Crystal & Symmetry & Case & Theory & Remark & Result & observed \\
\hline
ZnCN$_{2}$ & P6$_{3}$/mmc & - & DFT-LDA & - & conduction-band effective mass 0.45 m_e & - \\
ZrSnS$_{2}$Se$_{2}$ & Cm & - & rVV10 & - & average volume per atom 25.5 Å3/atom & - \\
CsZnCdBO3Cl2 & R3 & at 1 GPa & DFT (PBEsol) & - & average volume per atom 23.4 Å3/atom & - \\
Sn3GeO8 & Pmmm & - & r2SCAN meta-GGA & - & conduction-band effective mass 0.21 m_e & - \\
Mo$_{2}$WIr$_{3}$AlGe$_{2}$ & Pm & - & HSE06 hybrid DFT & doubtful: it includes the strain energy of another functional's geometry & formation energy -0.11 eV per atom & - \\
CrRh$_{4}$ & I4/m & ε$_{biax}$ = -3% in the (001) plane & BLYP & - & D(E) averaged from about 0.2 eV below to about 0.2 eV above E$_{F}$ 1.039 states/eV per atom; spin polarisation of the electronic states near the Fermi level 23.59 %; largest local spin magnetic moment μ$_{spin}$ 2.069 μB & - \\
CaC$_{2}$N$_{2}$S$_{2}$ & C2/c & - & DFT-LDA & - & calculated E$_{g}$^dir 3.431 eV & - \\
HgGaSSe & P63mc & on the lattice of InGaSSe & r2SCAN+D4 & - & calculated electronic band gap 0.00 eV & - \\
PtSnSe$_{3}$ & P$\bar{1}$ & chemically ordered, P$\bar{1}$ & r2SCAN+rVV10 & - & average volume per atom 23.5 Å3/atom & - \\
Ca$_{8}$Ni$_{3}$Pt & Pm & uniaxial strain ε = -2.4% along [001] & r2SCAN meta-GGA & - & average volume per atom 28.9 Å3/atom & - \\
Au$_{2}$CuPbTe$_{4}$ & I$\bar{4}$2m & - & HSE06 hybrid DFT & - & formation energy -0.11 eV per atom & - \\
HgZn4Te5 & R3m & +1% uniaxial strain along [0001] & HSE06 hybrid DFT & - & calculated E$_{g}$^dir 1.224 eV & - \\
Sr$_{3}$N$_{2}$ & C2/m & uniaxial strain ε = +1.5% along [100] & DFT (PBEsol) & - & calculated electronic band gap 0.65 eV & - \\
C$_{4}$H$_{5}$BrN$_{2}$O & P$\bar{1}$ & ε$_{biax}$ = -1% in the (001) plane & PET-MAD-S 1.6+D3(BJ) (machine-learned potential) & - & average volume per atom 10.7 Å3/atom & unstrained C4H5BrN2O (P-1): volume 11.53 Å³/atom (293 K, diffraction) \\
Ba2UCuO6 & I4/m & - & Hartree-Fock & - & largest local spin magnetic moment μ$_{spin}$ 0.940 μB & - \\
In$_{2}$AlAsSb$_{2}$ & F222 & uniaxial strain ε = +1% along [001] & MACE-MPA-0 (machine-learned potential) & - & E$_{strain}$ 0.499 meV per atom; σ (uniaxial, tension positive) 0.630 GPa & - \\